DFT results

Calculations on tetragonal ZrTi$_2$Ni$_4$Sb$_4$ in #121 with r2SCAN + spin-orbit coupling (remark: The undoped crystal's own electrons and holes change the coefficient by 10 μV/K or more up to 10¹⁸ per cm³ at 600 K and up to 10¹⁹ at 900 K, and the second set's often at heavier doping and lower temperature too. Those values, of which some even have their sign reversed, hang on the gap, and on giving electrons and holes the same relaxation time. HSE06 gives these bands a gap of 0.92 eV) yield an undoped electrical conductivity over relaxation time along the a axis at 600 K of 0.0059 ×10¹⁸ per Ω m s, an undoped electrical conductivity over relaxation time along the a axis at 900 K of 0.14 ×10¹⁸ per Ω m s, an intrinsic electrical conductivity in the c direction divided by the relaxation time at 600 K of 0.011 ×10¹⁸ per Ω m s and an intrinsic electrical conductivity in the c direction divided by the relaxation time at 900 K of 0.24 ×10¹⁸ per Ω m s. Calculations on trigonal WMo$_2$Te$_2$Se$_4$ in #156 with r2SCAN+rVV10 yield a distance to the convex hull of 39 meV atom⁻¹, a crystal binding energy relative to isolated atoms of 4.54 eV/atom, a mass density of 7.63 g/cc and a formation energy per atom including spin-orbit coupling of -0.507 eV/atom. Calculations on fluorite-type yttrium dihydride with r²SCAN yield an unscreened plasma frequency of 4.7 eV, a ⟨v_F²⟩^(1/2) of 0.69 ×10⁶ m/s, a logarithmic average phonon frequency ω$_{log}$ of 30 meV, a coupling-weighted RMS phonon energy of 64 meV, a λ⟨ω²⟩ of 1200 meV² and a λ-weighted median phonon energy of 20 meV. Experiment gives YH2 (Fm-3m) a plasma energy of 4.45 eV (film, ellipsometry). With r²SCAN, we obtain for La2Fe2S5 in Cmc21 (remark: without LO-TO splitting) a highest Γ-point phonon frequency of 340 cm⁻¹. Calculations on monoclinic InAl$_7$N$_8$ in #8 with r²SCAN (remark: signs depend on the cell's orientation) yield an ionic contribution to the Pockels coefficient r$_{11}$ of 1.55 pm/V, an ionic contribution to the Pockels coefficient r$_{21}$ of -0.77 pm/V, an ionic contribution to the Pockels coefficient r$_{31}$ of -0.76 pm/V, an ionic contribution to the Pockels coefficient r$_{62}$ of -0.50 pm/V, an ionic contribution to the Pockels coefficient r$_{53}$ of -0.51 pm/V and an ionic contribution to the Pockels coefficient r$_{23}$ of -0.11 pm/V. With r²SCAN, we obtain for Ag6MgF8 in R-3 an α$_e$ of 2.89, an electron polaron binding energy of 96 meV, a polaron mass for electrons of 0.92 mₑ and an average ħω_LO of 32 meV. Calculations on monoclinic Mg$_3$AsP in #11 with r2SCAN+rVV10 and r2SCAN yield a strongest IR peak position of 395 cm⁻¹, an IR intensity of the most intense mode of 564 km/mol, a total infrared intensity of 2157 km/mol and a maximum polar-mode LO frequency ω$_{LO}$ of 447 cm⁻¹. Calculations on tetragonal yttrium dicarbide with r²SCAN yield a mean Y on-site force constant of 134 N/m and a mean C on-site force constant of 391 N/m.